Simulation summary

Task: estimate the HSE12 result for a (10-10)-oriented slab of YbZnPb (ca. 8 Å thick, outermost zinc exchanged for lithium) (remark: doubtful).
Answer: near-Fermi-level density of states (DOS, window half-width ≈ 0.2 eV) 0.493 states/eV per atom

Q: What does WC give for the (100) surface plane of CoPt2Cu4 (Immm) (5.3 Å slab)?
A: The WF is 4.65 eV.

Q: What does MS0 give for the (100) surface plane of Ag5Al6 (C2/m) (9.3 Å slab)?
A: The near-Fermi-level density of states (DOS, window half-width ≈ 0.2 eV) is 0.254 states/eV per atom.

Task: estimate the DFT-PBEsol result for the (110) surface of NiGaO3 (R-3) (8.0 Å film).
Answer: average distance from each atom to its closest neighbor 1.831 Å, extent of the slab's atomic coordinates along the surface normal 7.970 Å and shortest interatomic contact 1.762 Å

Q: What does HSE06+D3(BJ) give for Br on the Se site in ordered PtS1.6Se0.4 (P-3m1) (on 1 of 6 sublattice sites) (remark: doubtful: it includes the strain energy of another functional's geometry)?
A: The energy of substitution is 0.92 eV.

Task: estimate the DFT (r2SCAN) result for Ge on the Ga site (next to 12 Fe and 2 Ga) in Fe13Ga3 (Amm2) (on 1 of 6 sublattice sites).
Answer: a 8.176 Å, lattice constant b 5.718 Å, c-axis length 8.293 Å, average nearest-neighbor distance at the 14-coordinate dopant site 2.694 Å and relative change in volume per atom -0.132 %

Q: What does HSE12 give for the (010) surface of Ta2NbW3 (Cmmm) (13.6 Å film)?
A: The near-Fermi-level density of states (DOS, window half-width ≈ 0.2 eV) is 0.630 states/eV per atom.

Q: What does EV93 give for the (010) surface plane of In2B2As3Sb (Cm) (3.7 Å slab)?
A: The electron affinity (EA) is 3.53 eV.

Task: estimate the DFT (r2SCAN) result for Ga substituting for Al (3-fold site) in BaSr4InAl5 (P-6m2) (1 in 20).
Answer: near-Fermi-level density of states (DOS, window half-width ≈ 0.4 eV) 0.551 states/eV per atom

Task: estimate the DFT (r2SCAN) result for MgInVCl6 (P312) (remark: doubtful: the run may have ended in a false, metastable or unconverged electronic or spin state).
Answer: c-axis length 6.477 Å

Q: What does DFT-PBEsol give for a (001) film of TiNiAl2 (about 12 Å thick (on the ordered crystal's own axes), with Cu for the outermost Al)?
A: The WF is 4.51 eV.

Q: What does DFT-PBEsol give for a neutral missing B atom (site 2 of 2) in Ga2B3P5 (Imm2) (supercell size: 30 atoms, reference: pure elements)?
A: The energy of formation is 2.87 eV.

Q: What does HISS give for tetragonal potassium manganese trifluoride (I4/mcm)?
A: The computed largest energy gap near the Fermi level is 6.340 eV, the computed HOMO-LUMO gap is 6.340 eV and the highest spin magnetic moment among all atomic sites is 4.460 Bohr magnetons.
As measured, KMnF3 (Pnma) has an ordered moment of 4.8 μB (for Mn, give or take 0.2, at 10 K, by neutron diffraction, on a powder).

Task: estimate the DFT (LDA) result for Ag substituting for Pt in Mo5RuPtAl (Pmm2) (1 in 4).
Answer: near-Fermi-level density of states (DOS, window half-width ≈ 0.4 eV) 0.630 states/eV per atom

Task: estimate the hybrid DFT (HSE06) result for a neutral Nb vacancy (site 3 of 3) in Nb7Ru (I4/mmm) (32-atom cell).
Answer: near-Fermi-level density of states (DOS, window half-width ≈ 0.4 eV) 0.782 states/eV per atom

Task: estimate the DD-r2SCANH result for Sb on the Ti site in magnesium fluorotitanate (MgTiF6) (R-3) (on 1 of 4 sublattice sites).
Answer: computed largest energy gap near the Fermi level 5.423 eV, computed HOMO-LUMO gap 4.513 eV, total spin magnetic moment of the cell 1 Bohr magnetons and highest spin magnetic moment among all atomic sites 0.272 Bohr magnetons

Q: What does PET-MAD-S 1.6 (machine-learned potential) give for Ru3PtAl4 (R-3m)?
A: The volume is 13.4 Å3/atom.

Q: What does rVV10 give for SnS2 (P42/nmc)?
A: The Hill-averaged shear modulus G_H is 14.01 GPa, the VRH Young's modulus is 36.55 GPa, the elastic constant C11 is 93.69 GPa, the elastic constant C12 is 8.01 GPa, the elastic constant C13 is 21.02 GPa and the elastic constant C33 is 28.81 GPa.

Task: estimate the hybrid DFT (HSE06) result for the (010) surface of Hf5Zn (Cmmm) (12.9 Å film) (remark: doubtful: it includes the strain energy of another functional's geometry).
Answer: surface energy 2.05 J m-2

Q: What does DFT-PBEsol give for Pb on the Sn site (site 2 of 3) in La2Ni3IrSn4 (C222) (on 1 of 12 sublattice sites)?
A: The near-Fermi-level density of states (DOS, window half-width ≈ 0.4 eV) is 0.668 states/eV per atom.

Task: estimate the hybrid DFT (HSE06) result for MgCd2ZnTeS3 (Cm).
Answer: computed electronic band gap 2.04 eV

Task: estimate the PET-OMat-S (machine-learned potential) result for magnesium carbodiimide (MgCN2) (I-42d).
Answer: formation energy per atom -0.64 eV atom⁻¹
In the lab, MgCN2 (R-3m) shows a formation enthalpy of -61 kcal/mol (298 K).

Task: estimate the DFT-PBEsol result for YLuCu2C2 (Fmmm).
Answer: formation energy per atom -0.19 eV atom⁻¹

Task: estimate the GAM result for ordered In0.6Ga0.4P0.6Sb0.4 (F222).
Answer: volume 28.3 Å3/atom